Calculations on Sr₅Mg₆Hg₄P₁₀ (C2/m, #12) with r2SCAN meta-GGA yield an ε_∞ (r2SCAN) of 9.07. Calculations on 6R-TaS2 (R3m) (no spin) with r2SCAN+rVV10 yield an E_form of -1.20 eV atom⁻¹. In the lab, TaS2 (P63/mmc) shows a formation enthalpy of -354 kJ/mol, or -1.223 eV/atom (powder, Kubaschewski's thermochemical tables). With r2SCAN, of the electrons alone, we obtain for Sr₂IrNbO₆ (I4/m, #87) a Δn of 0.032 and an optical refractive index of 2.574. Calculations on HfZr₂N₃ (P3̄m1, #164) with isotropic Eliashberg theory in PBEsol yield an isotropic Migdal–Eliashberg critical temperature of 7.5 K. With r2SCAN meta-GGA, we obtain for Zn4P2Se (I-4m2) a signed distance to the hull of all other phases (positive above) of 49 meV/atom. Calculations on RaBa₃Nb₂O₉ (P6₃/m, #176) with r2SCAN+rVV10 yield a magnetization M of 0.00 Bohr magnetons per atom. Calculations on BaPd₈P (Fm3̄m, #225) with GGA-PBEsol yield a calculated bandgap of 0.00 eV. With linear response in PBEsol, we obtain for Mg₂CoH₆ (Fm3̄m, #225) an electron-phonon interaction constant λ of 0.66. With r2SCAN+rVV10, we obtain for BaZnBi2 (I4/mmm) a calculated bandgap of 0.00 eV. Experimentally, BaZnBi2 (I4/mmm) has a band gap of 0 eV (a metal, no gap). With HSE06 hybrid DFT, we obtain for CaZnTi₂O₆ (P4₂/nmc, #137) a calculated minimum vertical gap between the valence and conduction bands of 3.46 eV. With r2SCAN meta-GGA, we obtain for chalcopyrite-type BeSiP₂ an E_form of -0.45 eV atom⁻¹. With PBEsol, harmonic, we obtain for BaCo₂Al₉ (P6/mmm, #191) (element: Al) a PBEsol rms displacement of Al along one axis at 298 K of 0.084 Å. With a learned potential, harmonic, on a structure that the potential relaxed and DFT didn't, we obtain for La2IClO6 (P21212) (element: I) a lowest Γ-point optical phonon frequency from a machine-learned potential (negative if imaginary) of 29 cm^-1, a maximum phonon frequency at Γ from a machine-learned interatomic potential (no NAC) of 768 cm^-1, a lowest cell-doubling zone-boundary phonon frequency (MLIP, imaginary modes shown as negative) of 20 cm^-1, a MLIP minimum phonon frequency ω_min (negative if imaginary, otherwise 0) of 0 cm^-1, a highest phonon frequency from a machine-learned interatomic potential of 788 cm^-1 and an average vibrational frequency calculated with a machine-learned force field of 340 cm^-1. With r2SCAN meta-GGA, we obtain for NaTaO₃ (Fd3̄m, #227) an atomic volume of 14.1 Å^3/atom. Experimentally, NaTaO3 (Pnma) has a volume of 12.54 Å³/atom (diffraction). With r2SCAN meta-GGA, we obtain for Ba₄SnTe₅ (Imm2, #44) a ρ of 5.10 g/cm^3, a signed distance to the hull of all other phases (positive above) of 30 meV/atom and an atomization energy per atom of 4.00 eV atom⁻¹. With r2SCAN with independent particles and HSE06's gap, where absorption reaches 1 per μm, we obtain for LuAgS₂ (Pnma, #62) a threshold energy hν for an absorption coefficient of 1 per micron of 3.26 eV.